At the r²SCAN level, As₃Ga₄In₃Sb₄ in R3m, no. 160 shows an enthalpy of formation of -0.3 eV per atom. According to GGA-PBEsol, ScTaNb in P3m1 has an elastic tensor component C13 of 85.58 GPa, an elastic tensor component C33 of 216.1 GPa, an elastic tensor component C44 of 40.59 GPa, an isotropic Poisson ratio (VRH) of 0.346, a longitudinal acoustic velocity (polycrystalline average) of 4.525 km s⁻¹ and an aggregate shear-wave velocity V_S of 2.197 km s⁻¹. At the GGA-PBEsol level, Al₅AsGaP₅ in Pmm2, no. 25 shows an electron band mass of 0.32 m_0. Measurements on CrTe (P63/mmc) find a volume of 21.31 Å³/atom (diffraction). According to r²SCAN, chromium monotelluride in I4̄m2, no. 119 (remark: not the ground state) has an average volume per atom of 27 Å³/atom. According to HSE06, Ba₄GaO₈Ta in Cmmm, no. 65 has a calculated VBM–CBM gap of 4.9 eV. At the GGA-PBEsol level, LiScTi2O6 in R3 shows a calculated VBM–CBM gap of 3.3 eV. Measurements on MoTe2 (P63/mmc) find a smallest direct gap of 1.06 eV (roughly, as the A exciton's energy, at an unstated temperature, by spectroscopic ellipsometry, on exfoliated multilayer flakes). According to HISS, 2H-MoTe2 in P63/mmc (+1.5% biaxial strain in the (11-20) plane) has a calculated E_g (direct) of 1.376 eV. According to HSE06, Lu6TeO12 in R-3 (on the lattice of Sc6TeO12) has a calculated E_g (direct) of 5.218 eV. According to GFN1-xTB (tight binding), B3N2As in Fmm2 has a density of states within about 0.2 eV of the Fermi energy of 0.263 states/eV per atom. According to PBEsol+DMFT, GeMn₃ in I4/mmm, no. 139 has a largest paramagnetic-state d-shell local moment at long times of 2.090 μ_B and a maximum instantaneous local moment of a d shell of 2.683 μ_B. According to PBEsol+DMFT, NbMnAl in P63/mmc (on the lattice of NbMnGa) has a largest paramagnetic-state d-shell local moment at long times of 1.974 μ_B and a maximum instantaneous local moment of a d shell of 2.651 μ_B. According to GGA-PBEsol, ScHfTaO6 in P-31c has a calculated VBM–CBM gap of 3.4 eV. At the r²SCAN level, InO₇Ru₂Y in Imma, no. 74 (remark: not the ground state) shows a net magnetization of 0.4 μB/atom. At the OFR2 level, Al₂B₂NP₃ in P3m1, no. 156 shows an enthalpy of formation of -0.5 eV per atom. According to GGA-PBEsol, Ga₃V₂ in P1̄, no. 2 (remark: doubtful: it relaxed to a cell whose proportions differ from the given one's by over 8%) has an average volume per atom of 14 Å³/atom. According to r²SCAN, AlGaInN₃ in I2₁2₁2₁, no. 24 has a hole conductivity effective mass (directional harmonic mean) of 0.450 m_0. At the BLYP level, Co₅Fe₃Mn₂ in P4/mmm, no. 123 shows a density of states within about 0.2 eV of the Fermi energy of 1.388 states/eV per atom, a spin polarization P close to the Fermi level of 25.78 % and a largest atomic spin magnetic moment of 2.010 μ_B. According to WC, CsF₆Pt in R3̄m, no. 166 (uniaxial strain ∥ [11̄00]: -3%) has an average volume per atom of 16 Å³/atom. According to GGA-PBEsol, BaCeCo₂O₆ in P4/mmm, no. 123 has an average volume per atom of 11 Å³/atom. According to r2SCAN-L, Ag₅LaS₄ in C2/m, no. 12 has an average volume per atom of 22 Å³/atom. According to GGA-PBEsol, Cu₂F₆KRb in I422, no. 97 (at a pressure of 4 GPa) (remark: doubtful) has a net magnetization of 0.0 μB/atom. According to BEEF-vdW, CdCo₂MgTe₄ in I4̄m2, no. 119 has a net magnetization of 0.2 μB/atom. According to PET-MAD-S 1.6+D3(BJ) (machine-learned potential), double perovskite La₂LiNbO₆ (uniaxial strain ∥ [001]: +1%) has an average volume per atom of 13 Å³/atom. According to HSE06, Mo₄TaTi in Cmmm, no. 65 (remark: doubtful: it includes the strain energy of another functional's geometry) has an enthalpy of formation of -0.2 eV per atom.